First-principles data

Li2Mn3CrO8 in C2/m by r2SCAN+U => electrons per atom (filled shells, Mn 3d) 4.8, band centre from the valence band top (filled shells, Mn 3d) -4.84 eV, electrons per atom (filled shells, Cr 3d) 4.1, band centre from the valence band top (filled shells, Cr 3d) -2.81 eV, electrons per atom (filled shells, O 2p) 5.0, band centre from the valence band top (filled shells, O 2p) -4.15 eV
Nb2BeB in Amm2 by r²SCAN => volume 12.2 Å³ per atom
Cu4Au5Ga2 in C2/m by r²SCAN => energy of formation -0.07 eV per atom
Hf₅AlSn₂ in I4/mcm by r²SCAN => absorption of a small sphere in water (400 to 700 nm) 16 μm²/μm³, absorption of a small sphere in water (700 to 1350 nm) 6.0 μm²/μm³
Ni₂NbIn in Fm-3m by r²SCAN => states at the Fermi level per eV per atom of its element (Ni 3d) 0.55, states at the Fermi level per eV per atom of its element (Nb 4d) 0.79, states at the Fermi level per eV per atom of its element (In 5s) 0.009, states at the Fermi level per eV per atom of its element (In 5p) 0.18
Ta6CoGa2 in P-62m by r²SCAN => states at the Fermi level per eV per atom of its element (Ta 5d) 0.59, states at the Fermi level per eV per atom of its element (Co 3d) 0.59, states at the Fermi level per eV per atom of its element (Ga 4s) 0.008, states at the Fermi level per eV per atom of its element (Ga 4p) 0.10
KFeBr₃ in Pnma by r2SCAN+U+rVV10 => gap slope with pressure -42.4 meV/GPa, calculated gap slope with log volume 1.06 eV, calculated least direct gap slope with log volume 0.73 eV, log moment slope with log volume 0.01, hydrostatic bulk modulus 25.0 GPa
La₅Rh₂Bi in I4/mcm by r²SCAN => volume 29.6 Å³ per atom
LuMoO₄Br in P-1 by r²SCAN => volume 17.2 Å³ per atom
1T-zirconium disulfide in P-3m1 by r2SCAN+rVV10 => gap slope with pressure -141 meV/GPa, calculated gap slope with log volume 4.11 eV, calculated least direct gap slope with log volume 3.51 eV, hydrostatic bulk modulus 29.1 GPa [experiment: bulk modulus = 32.7 GPa (powder, synchrotron XRD without pressure medium)]
NaLiSnSe₂ in C2/m by r2SCAN+rVV10 => hole mass (at 2° from [10−1]) 1.5 m_e, hole mass (at 25° from the normal to the ab plane) 2.0 m_e, hole mass (along b) 2.5 m_e
Pd₈Pt₂Bi in C2/m by r²SCAN => elastic constant (C46) -6.3 GPa